[PET-OMAD-S (machine-learned potential)] SnSi3 [P3m1] (remark: without LO-TO splitting): maximum zone-center phonon frequency (no LO-TO splitting) = 443 cm^-1
[HSE06@PBE] monoclinic KNbO3 [No. 12]: calculated minimum direct energy gap = 5.824 eV
[HSE] Ba3PbTi2O9 [P4mm], at 15 GPa: calculated minimum direct energy gap = 2.785 eV
[GGA-PBEsol] cubic Mg3O4Zn [No. 221]: effective mass of electrons = 0.27 mₑ
[PBE+U] tetragonal LuO7RbV2 [No. 123]: length of lattice vector a = 3.708 Å, unit-cell parameter c = 10.63 Å
[PBE+D3(BJ)] rhombohedral Sb2Se3: bulk modulus B = 40 GPa [experiment: Sb2Se3 (Pnma): bulk modulus = 30 GPa (powder, pressure-volume equation of state)]
[GGA-PBEsol] trigonal As5O9Rb3 [No. 157] (remark: doubtful): harmonic average of the effective mass of holes over crystal directions = 1.868 mₑ
[PET-OMat-S (machine-learned potential)] orthorhombic Hf3N4Zr [No. 65]: ΔEf = -1.81 eV/atom
[GFN1-xTB (tight binding)] triclinic GeN4Si2 [No. 1]: calculated minimum direct energy gap = 3.850 eV
[GGA-PBEsol] orthorhombic Al2AsInP2 [No. 44], using the GaAl2P2As cell parameters (remark: doubtful): harmonic average of the effective mass of holes over crystal directions = 0.514 mₑ
[LAK] rock-salt InN [Fm-3m]: calculated energy gap = 0.53 eV [experiment: InN (P63mc): band gap = 0.7 eV (300 K, direct)]
[MACE-MPA-0 (machine-learned potential)] hexagonal C2CrTa [No. 187]: bulk modulus B = 168 GPa
[MACE-MPA-0 (machine-learned potential)] tetragonal CaO3Ru [No. 140] (remark: without LO-TO splitting): maximum zone-center phonon frequency (no LO-TO splitting) = 661 cm^-1
[GGA-PBEsol] monoclinic PdPtRu2Si4 [No. 6], using the PtPdNi2Si4 cell parameters: calculated energy gap = 0.00 eV
[GGA-PBE] wurtzite AsIn, +1.5% (0001) biaxial strain: length of lattice vector a = 4.422 Å, unit-cell parameter c = 7.102 Å, calculated density = 5.240 g cm⁻³, average distance from each atom to its closest neighbor = 2.685 Å, minimum first-shell distance around In = 2.685 Å, longest In bond length in the first coordination shell = 2.696 Å [experiment: unstrained AsIn (F-43m): density = 5.66 g/cm³ (300 K); unstrained AsIn (wurtzite, P63mc): a = 4.274 Å]
[GGA-PBEsol] zinc blende AlP [No. 216], under uniaxial strain of -1.5% in the [110] direction: E_strain = 1.816 meV per atom, stress along the uniaxial loading direction (positive for tension) = -1.896 GPa